Q: What does DFT-PBEsol give for Mg2CdHf (space group #123)?
A: The density is 6.896 g/cm³, the mean distance to the nearest neighbour is 3.016 Å, the lattice constant a is 4.265 Å, the lattice constant c is 4.493 Å and the mean distance from the Hf site to its 12 nearest neighbours is 3.071 Å.

Task: estimate the GW (G0W0@PBEsol) result for C4H4O2 (space group P21) (+3% biaxial strain in the (001) plane).
Answer: computed smallest direct gap 6.897 eV

Q: What does DFT-HSE06 give for ordered AgInS1.5Te0.25Se0.25 (space group #1)?
A: The computed smallest direct gap is 1.294 eV.

Q: What does DFT-r2SCAN give for lithium niobate-type FeTiO3?
A: The lattice constant a is 5.105 Å, the lattice constant c is 13.69 Å, the density is 4.892 g/cm³ and the mean distance to the nearest neighbour is 1.928 Å.
Experiment gives it a = 5.124, c = 13.747 Å (LiNbO3-type, hexagonal setting, synchrotron powder XRD) and a density of 4.9 g/cm³ (wangdaodeite (LiNbO3 type)).

Q: What does DFT-r2SCAN give for AuMo3 (space group #223)?
A: The density is 12.69 g/cm³, the mean distance to the nearest neighbour is 2.587 Å, the lattice constant a is 5.026 Å and the mean distance from the Mo site to its 14 nearest neighbours is 2.920 Å.

Task: estimate the MACE-MPA-0 (machine-learned potential) result for Ni3In2 (space group P-3m1).
Answer: elastic constant C44 47.05 GPa, Poisson's ratio (Hill average) 0.393, longitudinal speed of sound in a polycrystal 3.991 km/s, transverse speed of sound in a polycrystal 1.673 km/s and elastic Debye temperature 223.6 K

Q: What does DFT (LDA) give for molybdenum triboride (space group #166) (remark: doubtful: it includes the strain energy of another functional's geometry)?
A: The formation energy is -0.3 eV per atom.

Q: What does DFT-r2SCAN give for ordered PbS0.25Se0.5Te0.25 (space group #12) (+1.5% biaxial strain in the (001) plane)?
A: The volume is 31 Å³ per atom.

Q: What does vdW-DF-cx give for KTlZn2As2 (space group P-3m1)?
A: The volume is 26 Å³ per atom.

Task: estimate the TASK result for VWO4 (space group #109) (+3% uniaxial strain along [100], other dimensions held).
Answer: computed band gap 0.0 eV

Task: estimate the MACE-MPA-0 (machine-learned potential) result for Ag2V (space group #63).
Answer: formation energy 0.4 eV per atom

Task: estimate the DFT-r2SCAN result for LaYSn2Sb2O12 (space group P31m) (+1.5% biaxial strain in the (0001) plane).
Answer: electron effective mass 0.52 electron masses

Task: estimate the DFT-PBEsol result for Ru3Ni3Ge2Si2 (space group Cm) (-0.5% biaxial strain in the (010) plane).
Answer: volume 13 Å³ per atom

Task: estimate the DFT-r2SCAN result for AlYGeO5 (space group #55) (+3.38% shear strain between [100] and [001]) (remark: doubtful).
Answer: hole mass (harmonic mean over directions) 1.720 m_e

Q: What does OFR2 give for Mo5Ta3 (space group #44) (+2% biaxial strain in the (100) plane)?
A: The density of states within about 0.2 eV of the Fermi level is 0.536 states/eV per atom.

Q: What does DFT-r2SCAN give for Au8Pd (space group #139)?
A: The formation energy is 0.0 eV per atom.